Q: What does r²SCAN+D4 give for P2Se5 (space group P21/c, monoclinic)?
A: The lattice constant a is 6.979 Å, the lattice constant b is 20.546 Å, the lattice constant c is 5.814 Å and the cell angle β is 113.95 degrees.

Q: What does r2SCAN give for Ag2GeS3 (space group Cmc21)?
A: The formation energy is -0.30 eV/atom.
Experimentally, it has a formation enthalpy of -198 kJ/mol (298 K, EMF).

Task: estimate the BEEF-vdW, with its ensemble's spread result for cubic O3SrTi.
Answer: formation energy -3.19 eV/atom
Experimentally, it has a formation enthalpy of -398.9 kcal/mol.

Q: What does LDA give for LuPrSe3 (space group Cmcm, orthorhombic)?
A: The lattice constant a is 3.954 Å, the lattice constant b is 12.774 Å and the lattice constant c is 9.771 Å.
Measurements on LuPrSe3 (Cmcm) find a = 4.005, b = 12.996, c = 9.865 Å (193 K, diffraction, on the paper's own axes).

Q: What does HSEsol give for PbBrF (space group P4/nmm)?
A: The elastic constant C33 is 42.8 GPa, the elastic constant C44 is 22.0 GPa and the elastic constant C66 is 32.9 GPa.

Q: What does SCAN give for cubic Laves phase Al2Lu (space group Fd-3m, cubic)?
A: The lattice constant a is 7.683 Å.
When it is measured, a = 7.742 Å (Cu2Mg type).

Q: What does revPBE give for monoclinic ZrO2 (space group P21/c)?
A: The calculated least direct gap is 3.74 eV.
Experiment gives ZrO2 (P21/c) a smallest direct gap of 5.3 eV (monoclinic, electron energy loss spectroscopy).

Task: estimate the MS2 result for hcp Ho.
Answer: bulk modulus 44 GPa
In the lab, it shows a bulk modulus of 40.2 GPa (CRC handbook value).